DFT results

Crystal, Symmetry, Case, measured, Method, Remark, Result
SbSBr, Pnma, -, -, r²SCAN, -, cohesive energy (E_c) 2.77 eV per atom
sursassite (Mn2Al3Si3O14H3), -, -, -, PBE+U, -, E_form -2.67 eV per atom
L12 PtFe3, -, -, -, optB88-vdW, -, E_form -0.06 eV per atom
pyrochlore Ti2Y2O7, -, -, bulk modulus 204 GPa (high-pressure X-ray diffraction), r2SCAN+D4, -, bulk modulus B 206 GPa
CaO2H2, P-3m1, -, "highest zone-centre phonon 3645 cm⁻¹ (brucite type, powder, infrared spectroscopy)", "PET-MAD, harmonic, on a structure that the potential relaxed and DFT didn't", without LO-TO splitting, highest Γ-point phonon frequency 3828 cm-1
1T-ZrSe2, -, -, -, HSE06+D3, -, highest phonon frequency as q → 0 including the nonanalytic term 282 cm-1
α-CdSO4, Pmn21, -, "formation enthalpy -933.2 kJ/mol, or -1.612 eV/atom (powder, standard thermochemical table)", RPBE, -, E_form -1.19 eV per atom
Ta2K3AsSe11, Cc, -, -, vdW-DF3-opt2, -, unit-cell edge length a 14.833 Å; b-axis lattice constant 12.841 Å; cell length c 9.857 Å; β 100.07 degrees
Nb2Tl4S11, P-1, -, -, RPBE, it relaxed far from the starting structure, "unit-cell edge length a 8.897 Å; b-axis lattice constant 9.928 Å; cell length c 14.020 Å; interaxial angle alpha 74.46 degrees; β 87.58 degrees; unit cell angle ∠(a, b) 84.38 degrees"
zincblende CuF, -, -, -, LDA, -, net magnetic moment μ 0.00 μ_B/atom
K2CeP2O8, I41/amd, at the r2SCAN geometry, K2CeP2O8 (P21/c): band gap 2.46 eV (optical absorption), r2SCAN0, -, calculated VBM–CBM gap 4.19 eV
CdTbCsSe3, Cmcm, -, "volume 31.23 Å³/atom (153 K, diffraction)", PBE, -, mean atomic volume 33.0 A^3/atom